DFT results

PBEsol gives a nanosheet of HfTiSe3Te (remark: doubtful) a density of states within about 0.2 eV of the Fermi level of 0.275 states/eV per atom. PET-OMat-S (machine-learned potential) gives ZrTaTi2Si4 (space group Cmmm) a volume of 16.0 Å³ per atom. In the lab, ZrPtSi (Pnma) shows a volume of 16.17 Å³/atom (295 K, diffraction). PBEsol gives ZrPtSi (space group P4_222, no. 93) a volume of 19.0 Å³ per atom. As measured, NiSi (Pnma) has a volume of 12.10 Å³/atom (diffraction). PBE gives epsilon-FeSi-type NiSi a volume of 11.5 Å³ per atom. PET-OMat-S (machine-learned potential) predicts that WHfSi2O8 (space group Imm2) (+2% biaxial strain in the (001) plane, other dimensions held) has an energy relative to the unstrained cell of 10.96 meV/atom and a mean in-plane stress, positive in tension of 7.977 GPa. PBE predicts that SnSi5 (space group P3m1) (remark: without LO-TO splitting) has a highest zone-center phonon frequency of 477 cm⁻¹. revPBE predicts that a nanosheet of BiSb3Se6 has a computed band gap of 0.63 eV. PBEsol predicts that TaVSe5 (space group I4mm) has a net magnetic moment of 0.02 μB per atom. PBE+D3(BJ) gives VPtTe4 (space group C2/m) (-2.25% uniaxial strain along [001], other dimensions held) a mean distance to the nearest neighbour of 2.678 Å, a shortest distance from Te to its first shell of neighbours of 2.667 Å and a longest distance from Te to its first shell of neighbours of 2.702 Å. PBE gives W2MoC3 (space group P-6m2, no. 187) (+1% [11-20] uniaxial strain) a volume of 10.5 Å³ per atom. PBE gives CoAuAs2S2 (space group P2_1, no. 4) ((010) plane strained biaxially by +3%, remaining dimensions unchanged) a mean distance to the nearest neighbour of 2.395 Å, a shortest distance from As to its first shell of neighbours of 2.345 Å and a longest distance from As to its first shell of neighbours of 2.698 Å. PBEsol gives HfTi3O8 (space group Immm) (+2.25% biaxial strain in the (001) plane, other dimensions held) a hole mass (harmonic mean over directions) of 2.368 m_e, an energy relative to the unstrained cell of 20.06 meV/atom and a mean in-plane stress, positive in tension of 12.92 GPa.